DFT results

TPSS predicts that Cu3Hg3P4 [P-43m] has a mean density of states in a window of roughly ±0.2 eV centred on E_F of 0.636 states/eV per atom. rVV10 predicts that Sn4SiC3 [Pmm2] (at 0.5 GPa) has a mean density of states in a window of roughly ±0.2 eV centred on E_F of 0.368 states/eV per atom. PBE predicts that Nb2S5 [P2/m] (at 7.5 GPa) has a mean density of states in a window of roughly ±0.2 eV centred on E_F of 0.422 states/eV per atom. PBE predicts that MnFe6Co [P4/mmm] (-1% biaxial strain in the (001) plane) has a mean density of states in a window of roughly ±0.2 eV centred on E_F of 0.848 states/eV per atom, a spin polarization near the Fermi level of 27.16 %, a maximum local spin moment of 2.326 μ_B, a strain energy of 1.816 meV/atom and a half-trace of the in-plane stress tensor (compression negative) of -2.547 GPa. rSCAN predicts that CoNi3 [P4/mmm] has a mean density of states in a window of roughly ±0.2 eV centred on E_F of 0.894 states/eV per atom, an average v_F of 3.054 10⁵ m/s, a spin polarization near the Fermi level of -69.56 % and a maximum local spin moment of 1.993 μ_B. When CoNi3 (alloy, Fm-3m) is measured, the ordered moment is 1.9 μB (for Co, neutron diffuse scattering). PBE predicts that TiMo3Al2C2 [P3m1] (+2% uniaxial strain along [0001]) (remark: doubtful: the k-mesh, or the interpolation on it, may be too coarse) has a mean density of states in a window of roughly ±0.2 eV centred on E_F of 0.405 states/eV per atom. revTPSS gives Sr2TiNbO6 [P4/mmm] a mean density of states in a window of roughly ±0.2 eV centred on E_F of 0.190 states/eV per atom. PBE+SOC gives Ti2NbVSi4 [Pmmm] (+1.5% biaxial strain in the (001) plane) a mean density of states in a window of roughly ±0.2 eV centred on E_F of 0.596 states/eV per atom. PBEsol gives TaWCo4 [F-43m] a mean density of states in a window of roughly ±0.2 eV centred on E_F of 1.607 states/eV per atom, a spin polarization near the Fermi level of -9.60 % and a maximum local spin moment of 0.176 μ_B. r²SCAN gives GeSiCSn [Pmm2] a mean density of states in a window of roughly ±0.2 eV centred on E_F of 0.247 states/eV per atom and an average v_F of 8.811 10⁵ m/s. LAK predicts that Mo has a mean density of states in a window of roughly ±0.2 eV centred on E_F of 0.531 states/eV per atom and an average v_F of 8.534 10⁵ m/s. r²SCAN gives Hf2N [P4_2/mnm] (+2.4% biaxial strain in the (110) plane) a mean density of states in a window of roughly ±0.2 eV centred on E_F of 0.405 states/eV per atom.